Simulation summary

Calculations on gold monoselenide (AuSe) in P42/mmc (non-spin-polarized) with r2SCAN+rVV10 yield a formation energy from the elements of 0.1 eV per atom. When AuSe (C2/m) is measured, the formation enthalpy is -7.95 kJ/mol, or -0.0412 eV/atom (powder, 298.15 K, Knudsen effusion vapour pressure).

With r²SCAN, we obtain for AlAgSr in Pmmn a computed E_gap of 0.0 eV.

Calculations on TaMgN2 in I41/amd with r²SCAN yield an atomic volume of 10 Å³ per atom.

With r2SCAN+U, we obtain for VIrO3 in P4/nmm (remark: the magnetic order is undecided) a largest atomic magnetic moment of 0.10 μ_B, a spontaneous magnetization of 0.02 T, an abs((N_↑ − N_↓)/(N_↑ + N_↓)) at EF of 11 % and an energy of the lowest non-ferromagnetic order relative to the ferromagnetic state of 0.0 meV per magnetic atom.

Calculations on Zn5BaO in Cmcm (non-spin-polarized) with r²SCAN yield a formation energy from the elements of -0.8 eV per atom.

With r2SCAN+rVV10, we obtain for SnHf2O5 in P21/c a computed E_gap of 2.4 eV.

With r²SCAN, we obtain for Co4WTaB2 in P21/m a net magnetic moment μ of 0.0 Bohr magnetons per atom.

Calculations on In4As2Se3 in P-6m2 with r2SCAN+rVV10 yield a theoretical density of 5.51 g/cm3, a formation energy with respect to competing phases of 81 meV atom⁻¹, a cohesive energy of the solid of 3.21 eV per atom and a density of states at the Fermi level of 0.01 per eV per atom.

Calculations on CuAu2GeP2 in R-3m with r2SCAN+rVV10 yield a net magnetic moment μ of 0.0 Bohr magnetons per atom.

With HSE, we obtain for silicon dioxide (SiO2) in I-42d a computed minimum vertical gap between the valence and conduction bands of 7.47 eV. When SiO2 (P42/mnm) is measured, the optical gap is 8.75 eV (single crystal, 290 K, optical absorption threshold).

Calculations on Ti3B2 in C2/m with r²SCAN yield a theoretical density of 4.58 g/cm3, a formation energy with respect to competing phases of 8 meV atom⁻¹, a cohesive energy of the solid of 5.99 eV per atom and a density of states at the Fermi level of 0.48 per eV per atom.

With r²SCAN, we obtain for Al5Mn8Li3 in I4/mmm a formation energy from the elements of -0.1 eV per atom.